Computed values

We ran DFT-r2SCAN on Mn$_3$Os$_4$Si (#229) and found that its V/N is 13.2 Å³ per atom.

We ran DFT-PBEsol on orthorhombic YFeO$_3$ and found that its V/N is 11.0 Å³ per atom. Measurements on it find a volume of 11.19 Å³/atom (diffraction).